DFT results

[DFT (r2SCAN)] lanthanum platinum phosphide (LaPtP) (space group P6_3/mmc): energy of formation = -1.56 eV/atom
[DFT (r2SCAN)] SiO2: α-quartz with 1 B, 2 O and 1 H added, structure e8d3cc: energy from the start = -0.46 eV
[DFT (PBE)] intermetallic BaAg2Al2 (space group I4/mmm): density = 5.56 g/cm³, energy above competing phases = 67 meV/atom, cohesive energy = 2.99 eV/atom, states at Fermi level = 0.59 per eV per atom
[VASP (PBEsol)] niobium-doped WS2 with a dopant concentration of 10^20.6 cm⁻³, grown at 1000 °C and anion share 0.75 (remark: an upper limit): log10 of the compensating charge per cm³ = 12
[DFT (r2SCAN)] KZr4Se5 (space group P63/mmc): net moment = 0.05 μB/atom
[VASP (PBEsol)] Ag Σ11(113) with Zr: boundary energy = 0.222 J/m², work of separation = 2.20 J/m², segregation energy of the least bound solute = -0.076 eV, boundary expansion = 0.586 Å
[DFT (r2SCAN)] Tb5Al4C6H2 (space group R3m) (remark: 4f moments left out): net moment = 0.00 μB/atom
[DFT (PBE)] lithium barium silicide (LiBa2Si3) (space group P6/mmm): net moment = 0.00 μB/atom
[DFT (PBE)] intermetallic BaPt (space group Fm-3m): volume = 33.2 Å³/atom; vs experiment: BaPt (P63/mmc): volume 30.01 Å³/atom (293 K, diffraction)
[hybrid DFT (HSE06)] BaGa2SiTe6 (space group I222): theoretical band gap = 0.79 eV
[our DFT code (PBEsol)] Si: the Si(001) surface with 1 B, 1 Ge and 1 Si added, structure 22fe9d: energy from the start = 0.88 eV
[r2SCAN+rVV10] Nb4WTe2S2 (space group C2/m): density = 8.65 g/cm³, cohesive energy = 5.80 eV/atom, states at Fermi level = 0.527 per eV per atom